Calculated properties

[DFT-r2SCAN] In4P2NSb in Pmm2: enthalpy of formation = -0.14 eV/atom
[DFT-r2SCAN] Y-Ga-Al compound Y4Ga2Al in No. 166, lattice fixed to that of Ca4Ga2Al: average nearest-neighbour interatomic distance = 3.098 Å, mean radius of the first coordination shell around the yttrium site = 3.320 Å
[HSEsol] LaLuTa2O8 in C2: theoretical lowest direct band-gap energy E_dir = 5.732 eV
[DFT-PBEsol] cubic ZrO2 in No. 225: atomic volume = 10.8 A^3/atom [experiment: volume 10.99 Å³/atom (diffraction)]
[DFT-PBEsol] Ti-Nb compound Ti2Nb3 in No. 166 (remark: doubtful): intrinsic resistivity at 300 K = 57.7 μΩ-cm
[HISS] hafnium gallium carbide (Hf2GaC) in No. 166, +1.5% uniaxial deformation along [11-20], cell otherwise fixed: theoretical bandgap = 0.00 eV
[CHGNet 0.3.0+D3(BJ) (machine-learned potential)] lithium mercury bromide (LiHgBr3) in No. 12, (001) biaxial strain, ε = -0.5%: atomic volume = 28.3 A^3/atom
[DFT-HSE06] KIrF6 in R-3m: atomic volume = 16.2 A^3/atom
[r2SCAN+rVV10] zirconium tungsten nitride (ZrWN) in No. 157, lattice fixed to that of TiWN: density of states within about 0.2 eV of the Fermi energy = 0.268 states/eV per atom
[MACE-MPA-0 (machine-learned potential)] vanadium tungsten cobalt antimonide (VWCo2Sb2) in No. 115: atomic volume = 16.7 A^3/atom
[PET-OMAD-S+D3(BJ) (machine-learned potential)] WSCl4 in No. 2: atomic volume = 23.1 A^3/atom [experiment: volume 26.27 Å³/atom (diffraction)]
[HSE12s] InBSb2 in No. 115, +2% uniaxial deformation along [100], cell otherwise fixed: density of states within about 0.2 eV of the Fermi energy = 0.037 states/eV per atom, E(ε) − E(0) = 3.565 meV atom⁻¹, uniaxial stress (tension positive) = 2.213 GPa
[DFT-HSE06] SiGe in I212121: theoretical lowest direct band-gap energy E_dir = 1.223 eV
[DFT (LDA)] D03 AlFe3, (001) biaxial strain, ε = +2% (remark: doubtful): E(ε) − E(0) = 6.022 meV atom⁻¹, half-trace of the in-plane stress tensor (compression negative) = 3.730 GPa
[DFT-PBEsol] RuB2 in Pmmn, +0.75% shear strain between [001] and [100] (remark: without LO-TO splitting): top zone-centre optical mode = 836 cm^-1
[PET-OMAD-S (machine-learned potential)] Ti-Mo compound Ti3Mo5 in No. 5: incompressibility = 190 GPa
[DFT-HSE06] Sc-Pd-Ag compound Sc3PdAg2 in No. 123: theoretical bandgap = 0.00 eV
[DFT-HSE06] beta-Ga2O3 in C2/m, +1.5% biaxial strain in the (010) plane: theoretical bandgap = 3.97 eV [experiment: unstrained Ga2O3 (monoclinic, C2/m): band gap 4.9 eV]
[DFT-r2SCAN] strontium magnesium tin nitride (SrMg3SnN4) in No. 8, (001) biaxial strain, ε = +0.75%: atomic volume = 14.2 A^3/atom
[DFT-HSE06] SnPb2STe2 in No. 156: theoretical bandgap = 0.74 eV
[PET-OMAD-S (machine-learned potential)] V3ZrCN3 in No. 38: atomic volume = 9.4 A^3/atom
[PBEsol+D3(BJ)] ordered AlP0.4As0.6 in No. 119: atomic volume = 21.6 A^3/atom
[DFT-r2SCAN] Ta-W-Mo compound TaWMo2 in No. 65: density of states within about 0.2 eV of the Fermi energy = 0.400 states/eV per atom, avg. Fermi velocity v_F = 7.572 10⁵ m/s, direction-averaged ω_p = 6.918 eV, orientation-averaged ρλ product = 9.543 10⁻¹⁶ Ω m²
[TASK] Al5Ga2P4As3 in No. 160: theoretical bandgap = 2.06 eV
[AM05] InGaSTe in Pm: orientationally averaged effective hole mass (harmonic average) = 0.661 m₀
[DFT-PBEsol] strontium lithium antimonide (SrLiSb) in No. 187 (remark: doubtful): average ε_∞ = 10.06, mean long-wavelength refractive index = 3.171
[HISS] lanthanum gold germanide (La2AuGe) in No. 38: theoretical bandgap = 0.00 eV
[EAM (force field)] Mo-Co-Al compound Mo3Co3Al2 in No. 155, under 8 GPa (remark: without LO-TO splitting): top zone-centre optical mode = 340 cm^-1
[mBEEF] BeHgZn2S4 in R3m, +1.5% uniaxial strain along [1-100], other dimensions held: theoretical bandgap = 1.56 eV
[DFT-PBEsol] Ru2GeSn in P4/mmm: atomic volume = 14.9 A^3/atom
[SCAN+rVV10] Be3Ba3As2PH3 in No. 146: atomic volume = 17.9 A^3/atom
[TM] strontium tin sulfide (Sr6SnS8) in No. 225: orientationally averaged effective hole mass (harmonic average) = 0.642 m₀